Calculated properties

PBE run on LuNbO4 (space group P2/c), (0 0 1) slab, 5.2 Å film finished: surface energy per unit area = 0.79 J/m^2
PBE run on BC8, ultrathin sheet, close pair finished: E_int of the pair (< 0 for attraction) = 1.026 eV
r2SCAN run on TiRuO4 (space group P-421m), point defect N_O (next to 1 Ru and 2 Ti), 6.25% N finished: density of states within about 0.4 eV of the Fermi energy = 0.483 states/eV per atom
r2SCAN run on ordered W0.5Mo0.5N (space group P63/mmc), point defect Zr_W, 1 in 8 (remark: doubtful: it includes the strain energy of another functional's geometry) finished: substitution energy E_sub = -2.93 eV
PBE run on Pd5PtGe3 (space group Amm2), (0 1 0) slab, 5.8 Å film (remark: doubtful: it includes the strain energy of another functional's geometry) finished: surface energy per unit area = 1.33 J/m^2
vdW-DF-cx run on Li3FeN2 (space group C2/c), point defect V_Fe^{0}, 24-atom cell, from the pure elements (remark: doubtful: it includes the strain energy of another functional's geometry) finished: defect formation energy = 1.32 eV
PBE+D3(BJ) run on Ga2Te2ClI (space group P2/m), sheet, 4 layers finished: energy of cleavage = 0.24 J/m^2
r2SCAN run on NaNdS2 (space group R-3m), (11-20) slab, 4.1 Å film (remark: doubtful: it includes the strain energy of another functional's geometry) finished: surface energy per unit area = 0.71 J/m^2
HSE06@PBE run on diamond cubic Si (space group Fd-3m) finished: theoretical energy gap = 1.16 eV; vs measured: band gap 1.12 eV (adamantine, 300 K)
PBE run on Y2Sc2InN5 (space group C2/m) (remark: without LO-TO splitting) finished: highest phonon wavenumber at q = 0 (without LO–TO splitting) = 578 1/cm
PBE+D3(BJ) run on NbW2MoSe8 (space group P-6m2), point defect As_Se (site 3 of 4), 1 in 24 (remark: doubtful) finished: density of states within about 0.4 eV of the Fermi energy = 0.305 states/eV per atom
HSE06@PBE run on Y2SSe2 (space group P-6m2), (11-20) surface, 4.4 Å film finished: ionization potential (IP) = 5.50 eV
MACE-MPA-0 (machine-learned potential) run on CdGa2O4 (space group R3m) finished: bulk elastic modulus = 118 GPa
r2SCAN run on ZrSn2S6, ultrathin sheet finished: directionally averaged hole effective mass (harmonic mean) = 0.411 m₀
MACE-MPA-0 (machine-learned potential) run on KCO2 (space group Pbam), (0 1 0) slab, 5.5 Å film finished: surface energy per unit area = 1.25 J/m^2
PBE run on VCrPt4 (space group C2/m), (1 0 0) slab, 4.2 Å film (remark: not the ground state) finished: density of states within about 0.2 eV of the Fermi energy = 1.425 states/eV per atom, spin polarization P close to the Fermi level = 2.47 %, largest on-site spin moment = 3.154 μB
PBEsol run on Ga3AlN4 (space group P3m1), (11-20) surface, 8.0 Å film finished: ionization potential (IP) = 5.83 eV
r2SCAN run on La2AlGaO6 (space group R-3) (remark: doubtful: it includes the strain energy of another functional's geometry) finished: ΔE_mix vs. R-3c LaGaO3 and R-3c LaAlO3 = 3.868 meV per atom
LDA run on AlFe (space group Pm-3m), (1 1 0) slab, 10.1 Å film finished: theoretical energy gap = 0.00 eV; vs measured: bulk AlFe (Pm-3m): band gap 0 eV (metallic, no gap)
HSE06@PBE run on wurtzite GaN (space group P63mc) finished: theoretical energy gap = 2.93 eV; vs measured: band gap 3.4 eV (2H)
r2SCAN run on IrO2 (space group Pa-3), (0 0 1) slab, 4.9 Å film finished: surface energy per unit area = 2.01 J/m^2
r2SCAN run on Eu3Sb5O12 (space group I-43m) finished: theoretical largest spacing between adjacent energy levels near the Fermi level = 3.001 eV, theoretical E_LUMO − E_HOMO = 0.168 eV
PBEsol run on SrMg2 Laves phase finished: density of states within about 0.4 eV of the Fermi energy = 0.777 states/eV per atom
PBEsol run on MgTiTa2O8 (space group P2), Ru substituting for Ta (6-fold site), 1 in 4 finished: total magnetization of the cell = 3 μB
PBE+D3(BJ) run on NbWReS6 (space group Cm) finished: E_form = -1.00 eV atom⁻¹
SevenNet-0 (machine-learned potential) run on B11 TiCu, (0 0 1) slab, 5.9 Å film finished: surface energy per unit area = 2.19 J/m^2
PBE+D3(BJ) run on InGaNAs (space group R3m), point defect O_N, 1 in 7 (remark: doubtful: it includes the strain energy of another functional's geometry) finished: substitution energy E_sub = -2.21 eV
WC run on ScAlO3 (space group R3), point defect Ti_Sc (site 2 of 2), 1 in 8 finished: total magnetization of the cell = 1 μB, largest on-site spin moment = 0.723 μB
mBJ run on ordered AlAs0.5Sb0.5 (space group R3m), point defect Sn_Al (next to 3 As and 1 Sb), 1 in 14 (remark: doubtful) finished: total magnetization of the cell = 0.250 μB, largest on-site spin moment = 0.030 μB
PBE run on CaNi2As2 (space group I4/mmm), (1 0 0) slab, 6.2 Å film finished: E_vac − E_F = 4.02 eV
rev-vdW-DF2 run on BN (space group Fmm2), ultrathin sheet, 2 layers finished: ionization potential (IP) = 5.92 eV
r2SCAN run on ordered Si0.5Ge0.5 (space group C2/m), point defect V_Ge^{0} (site 2 of 3), 36-atom cell finished: theoretical E_LUMO − E_HOMO = 0.000 eV